DFT results

1. TlTaO4 (P2/c): hybrid DFT (HSE06) calculated least direct gap 3.89 eV
2. AlGaO3 (R32): hybrid DFT (HSE06) calculated least direct gap 6.24 eV; vs expt.: AlGaO3 (alloy, R-3c): band gap 6.45 eV (film, XPS energy-loss onset)
3. GaNd3O6 (Cmc21): hybrid DFT (HSE06) (remark: 4f levels left out) calculated least direct gap 5.45 eV
4. HfCaLi2F8 (I-4): hybrid DFT (HSE06) calculated least direct gap 9.52 eV
5. AuCuS (Cmcm): hybrid DFT (HSE06) calculated least direct gap 1.75 eV, calculated band gap with spin-orbit coupling 1.55 eV
6. GaIn5Lu6O18 (Cm): r2SCANh calculated least direct gap 3.42 eV, calculated band gap with spin-orbit coupling 3.26 eV, density 8.34 g/cm³, energy above competing phases 28 meV/atom
7. TiPbO4 (I41md): hybrid DFT (HSE06) calculated least direct gap 2.69 eV, calculated band gap with spin-orbit coupling 2.71 eV, density 7.37 g/cm³, energy above competing phases 91 meV/atom
8. BeAg2GeS4 (I-4): hybrid DFT (HSE06) calculated least direct gap 2.70 eV, calculated band gap with spin-orbit coupling 2.69 eV, density 4.45 g/cm³, energy above competing phases -2 meV/atom
9. AgMnO4 (P21/c): hybrid DFT (HSE06) calculated least direct gap 1.47 eV, calculated band gap with spin-orbit coupling 1.42 eV
10. SbSiTe3 (P-31m): HSE06+D3 calculated least direct gap 0.67 eV, calculated band gap with spin-orbit coupling 0.35 eV, density 5.95 g/cm³, energy above competing phases -21 meV/atom; vs expt.: SbSiTe3 (R-3): band gap 0.6 eV (powder, optical absorption edge)
11. 2H delafossite CoAgO2: hybrid DFT (HSE06) calculated least direct gap 3.49 eV, calculated band gap with spin-orbit coupling 2.76 eV
12. SrPbCl2F2 (P4mm): HSEsol calculated least direct gap 5.24 eV, calculated band gap with spin-orbit coupling 4.68 eV, density 5.75 g/cm³, energy above competing phases 16 meV/atom